Simulation summary

Task: estimate the DFT-PBE result for Ce2ZrO6 [I4/mmm].
Answer: volume 12.8 Å³/atom

Task: estimate the GFN1-xTB (tight binding) result for wurtzite SiGe (-1% uniaxial strain along [1-100]).
Answer: volume 23.0 Å³/atom

Task: estimate the PBE+D3 result for SnSi7C8 [P3m1] (-3% uniaxial strain along [0001]).
Answer: volume 10.8 Å³/atom

Q: What does DFT-PBEsol give for HfNiSi [F4̄3m]?
A: The volume is 15.7 Å³/atom.

Task: estimate the MACE-MPA-0 (machine-learned potential) result for In₂AlGaAs₄ [P3m1].
Answer: volume 26.6 Å³/atom

Q: What does PET-OMAD-S (machine-learned potential) give for La2WS6 [R-3] (at 1.5 GPa)?
A: The volume is 21.5 Å³/atom.

Q: What does DFT-PBEsol give for SiO₂ [Ima2] (at 4 GPa)?
A: The volume is 16.0 Å³/atom.
Experiment gives SiO2 (P3121) at ambient pressure a volume of 12.62 Å³/atom (diffraction).

Q: What does PW91 give for WNb₃ [P4/mmm]?
A: The volume is 17.7 Å³/atom.

Q: What does DFT (LDA) give for t-ZrO₂?
A: The volume is 10.8 Å³/atom.
Experiment gives it a volume of 11.13 Å³/atom (diffraction).

Q: What does rev-vdW-DF2 give for WMoSe4 [P-6m2]?
A: The volume is 20.6 Å³/atom.

Q: What does rev-vdW-DF2 give for CdSn3Cu2O6 [P4mm]?
A: The volume is 15.1 Å³/atom.

Q: What does MACE-MPA-0 (machine-learned potential) give for LuSi₂NbO₈ [I4̄m2] (+2.4% biaxial strain in the (100) plane)?
A: The volume is 11.6 Å³/atom.

Task: estimate the r²SCAN+D3(BJ) result for WSnS₄ [P6̄m2].
Answer: volume 20.1 Å³/atom

Q: What does GFN1-xTB (tight binding) give for InGa₃As₄ [P4̄m2]?
A: The volume is 24.4 Å³/atom.

Q: What does DFT-PBE give for CuSO4 [F-43m]?
A: The volume is 20.5 Å³/atom.
In the lab, CuSO4 (Pnma) shows a volume of 11.27 Å³/atom (100 K, diffraction).

Task: estimate the DFT-PBEsol result for Hg₃Se₂Te [P3m1].
Answer: volume 30.9 Å³/atom

Task: estimate the PET-MAD-S 1.6 (machine-learned potential) result for AlPb₂VO₆ [Amm2].
Answer: volume 11.8 Å³/atom

Q: What does PET-MAD-S 1.6 (machine-learned potential) give for TaNbC [P3m1]?
A: The volume is 14.0 Å³/atom.

Q: What does DFT-PBEsol give for ScInN₂ [P4/mmm] (at 3 GPa)?
A: The volume is 11.9 Å³/atom.

Q: What does DFT (LDA) give for Sc2YAlO6 [P-6m2] (at 16 GPa)?
A: The volume is 11.0 Å³/atom.

Task: estimate the PET-OMAD-S (machine-learned potential) result for Au₂InSnSb₂ [R3m] (+1.5% uniaxial strain along [0001]).
Answer: volume 25.0 Å³/atom

Task: estimate the DFT-PBE result for pyrochlore Nd₂Ir₂O₇ (+4.5% biaxial strain in the (001) plane).
Answer: volume 13.4 Å³/atom

Q: What does Stillinger-Weber (force field) give for Hg₅S₃Se₂ [Cm]?
A: The volume is 26.3 Å³/atom.

Q: What does DFT-PBE give for wurtzite GaP?
A: The volume is 20.9 Å³/atom.
In the lab, GaP (F-43m) shows a volume of 20.24 Å³/atom (diffraction).